DFT results

In experiments on MgZnO2 (alloy, P63mc), the band gap is 4.5 eV (film). Calculations on MgZnO2 [P4/mmm] (-1.5% uniaxial strain along [110]) with HSE06@PBE yield a calculated minimum vertical band gap of 4.582 eV.

With PBEsol, we obtain for Sn5C7Si4 [P3m1] a density of states within about 0.4 eV of the Fermi energy of 0.278 states/eV per atom.

Calculations on IrCoAgAl [F-43m] with WC yield a density of states within about 0.2 eV of the Fermi energy of 1.050 states/eV per atom, a mean magnitude of the group velocity on the Fermi surface of 2.679 10⁵ m/s, a near-E_F spin polarization of -70.99 % and a max. atomic spin moment m_s of 1.210 μ_B.

Calculations on 4H-germanium (biaxially strained by +1.2% in the (0001) plane) with Tersoff (force field) yield a strain-induced change in total energy of 3.664 meV per atom and a mean biaxial stress (tension positive) of 2.117 GPa.

Calculations on KLi2AuO2 [Imm2] with PBE yield a CBM effective mass of 0.36 m0.

Calculations on YSbSe3 [Immm] with MACE-MPA-0 (machine-learned potential) (remark: doubtful: it relaxed to a cell whose proportions differ from the given one's by over 8%) yield a formation energy from the elements of -0.82 eV atom⁻¹.

Calculations on thiospinel tricobalt tetrasulfide (uniaxial ε_[001] = +1.5%, ε_⊥ = 0) with PBEsol yield an average distance from each atom to its closest neighbor of 2.141 angstrom, a smallest first-neighbour distance of cobalt of 2.104 angstrom and a maximum first-shell bond length around cobalt of 2.240 angstrom.

With MACE-MPA-0 (machine-learned potential), we obtain for cubic perovskite lead metastannate a longitudinal wave velocity of the polycrystalline aggregate of 5.307 km s⁻¹, an aggregate shear-wave velocity V_S of 2.931 km s⁻¹ and a Debye characteristic temperature from elastic data of 403.6 K.

Calculations on Mn2Sb2O5 [P-3m1] with rev-vdW-DF2 yield a theoretical density of 5.856 g/cm3, an average distance from each atom to its closest neighbor of 2.213 angstrom, a lattice parameter a of 3.349 angstrom, a lattice parameter c of 12.65 angstrom and a ⟨d_NN⟩ (Mn site, 6-fold coordination) of 2.253 angstrom.

When TiO2 (anatase, I41/amd) at ambient pressure is measured, the electron mass is 1 m_e (smallest effective mass, slightly oxygen-deficient). Calculations on titania [P42/nmc] (under an applied pressure of 8 GPa) with rSCAN yield a CBM effective mass of 0.75 m0.

With PBEsol, we obtain for ScIn3N4 [P3m1] (remark: without LO-TO splitting) a maximum zone-center phonon frequency (no LO-TO splitting) of 615 cm-1.

Calculations on nickel dioxide [Fd-3m] with r2SCAN (remark: doubtful: it includes the strain energy of another functional's geometry) yield an energy difference ΔE with respect to the R-3m phase of -4.10 meV per atom.

Calculations on PdNiSi2 [P4mm] (under an applied pressure of 4.5 GPa) with PBEsol yield a volume per atom of 12.4 Å³/atom.

Calculations on ZrMo2N3 [P6322] (biaxially strained by +2.4% in the (11-20) plane) with LDA yield a density of states within about 0.4 eV of the Fermi energy of 0.393 states/eV per atom and a mean biaxial stress (tension positive) of 13.28 GPa.

Calculations on HfCoSi2 [Pmmm] (on the lattice of HfTiSi2) with r2SCAN yield a density of states within about 0.2 eV of the Fermi energy of 0.599 states/eV per atom, a mean magnitude of the group velocity on the Fermi surface of 4.285 10⁵ m/s, a near-E_F spin polarization of -42.19 % and a max. atomic spin moment m_s of 1.580 μ_B.

With HSE06@PBE, we obtain for HfSiC2 [P63mc] (biaxially strained by +1.5% in the (0001) plane) a calculated energy gap of 1.94 eV.